Calculated properties

Within MACE-MPA-0 (machine-learned potential), Al₃As₂Sb in I-4m2, #119 (uniaxially strained by -0.75% along [001]) is found to have a volume of 25 Å³ per atom.

Within r2SCAN meta-GGA, rock-salt gallium nitride in Fm-3m, #225 is found to have a volume of 9 Å³ per atom. When GaN (P63mc) is measured, the volume is 11.52 Å³/atom (diffraction).

Within r2SCAN meta-GGA, wurtzite GaP in P63mc is found to have a volume of 20 Å³ per atom. As measured, GaP (F-43m) has a volume of 20.24 Å³/atom (diffraction).

WNbO₄ in Cmmm, #65 ((001) plane strained biaxially by +1.2%) was studied in DFT (PBEsol), where its volume equals 12 Å³ per atom.

NiCd₂MgO₄ in P3m1, #156 was studied in DFT-LDA, where its volume equals 13 Å³ per atom.

Within DFT (PBE), ordered Ti₀.₅Zr₀.₅O₂ in P2₁, #4 is found to have a volume of 11 Å³ per atom.

CuCo₂Hf in P3m1, #156 was studied in MACE-MPA-0 (machine-learned potential), where its volume equals 14 Å³ per atom.

BaHgPb in C2/m (+4.5% biaxial strain in the (001) plane) was studied in DFT (PBEsol), where its volume equals 34 Å³ per atom.

Al₆N₅As in Cm, #8 was studied in MACE-MPA-0 (machine-learned potential), where its volume equals 12 Å³ per atom.

rutile tin dioxide in P4₂/mnm, #136 (uniaxially strained by -1.5% along [001]) was studied in rigid-ion Morse (force field), where its volume equals 12 Å³ per atom. As measured, unstrained SnO2 (P42/mnm) has a volume of 11.92 Å³/atom (diffraction).

In2TeSe in R3m (at 8 GPa) was studied in r2SCAN+D3(BJ), where its volume equals 27 Å³ per atom.

Within PBE+U, CoKGeO₄ in Pna2₁, #33 is found to have a volume of 16 Å³ per atom.

Within r2SCAN meta-GGA, MgCu2-type W₂Zr ((001) plane strained biaxially by +0.75%) is found to have a volume of 18 Å³ per atom. As measured, unstrained W2Zr (Fd-3m) has a volume of 18.51 Å³/atom (diffraction).

Within PBE+D3(BJ), 1T-hafnium diselenide in P-3m1, #164 is found to have a volume of 24 Å³ per atom.

Within DFT (PBEsol), ordered PbSn₂Se₁.₅Te₁.₅ in P2/m, #10 ((001) plane strained biaxially by -3.6%) is found to have a volume of 28 Å³ per atom.

SnHfSe₂Te₂ in Pm, #6 ((100) plane strained biaxially by +2.4%) was studied in r2SCAN+D3(BJ), where its volume equals 30 Å³ per atom.

Within MACE-MPA-0 (machine-learned potential), NaBiS2 in Cccm is found to have a volume of 24 Å³ per atom.

Within MACE-MPA-0 (machine-learned potential), NiFeVSi in I-4m2, #119 (at 16 GPa) (remark: doubtful) is found to have a volume of 11 Å³ per atom.

Zn2SSe in P3m1 (+2% biaxial strain in the (0001) plane) was studied in SevenNet-0 (machine-learned potential), where its volume equals 22 Å³ per atom.

Within AM05, Na₂KCl₃ in Immm, #71 (uniaxially strained by +3% along [100]) is found to have a volume of 27 Å³ per atom.

AlBNP in P3m1, #156 was studied in rev-vdW-DF2, where its volume equals 13 Å³ per atom.

Within MACE-MPA-0 (machine-learned potential), AlRuNbTi in F-43m, #216 (at 5 GPa) is found to have a volume of 16 Å³ per atom.

CoAl4 in I4/m (+1.6% uniaxial strain along [001]) was studied in PET-OMat-S (machine-learned potential), where its volume equals 14 Å³ per atom.

ordered In₀.₈Al₀.₂As in R3m, #160 was studied in DFT (PBE), where its volume equals 28 Å³ per atom.

Within rev-vdW-DF2, MoSeTe in P-6m2, #187 is found to have a volume of 23 Å³ per atom.

SiC in P3m1 (-0.75% biaxial strain in the (0001) plane) was studied in PET-OMat-S (machine-learned potential), where its volume equals 10 Å³ per atom. In the lab, unstrained SiC (R3m) shows a volume of 10.34 Å³/atom (diffraction).

δ-MoN in P63mc was studied in PET-OMat-S (machine-learned potential), where its volume equals 10 Å³ per atom. In the lab, MoN (P63mc) shows a volume of 10.01 Å³/atom (diffraction).

LaCN in C2/m, #12 was studied in DFT (PBEsol) (remark: doubtful: the cell isn't fully relaxed), where its volume equals 16 Å³ per atom.

Ni₃Pt₃FePd in P-4m2, #115 was studied in MACE-MPA-0 (machine-learned potential), where its volume equals 14 Å³ per atom.

Within DFT (PBE), Co₄CdCaO₈ in F-43m, #216 is found to have a volume of 11 Å³ per atom.

Within DFT (PBEsol), AlIn₃Sc₂N₆ in Pmm2, #25 is found to have a volume of 11 Å³ per atom.

Ga₂InPSb₂ in I-4m2, #119 was studied in PET-MAD-S 1.6 (machine-learned potential), where its volume equals 28 Å³ per atom.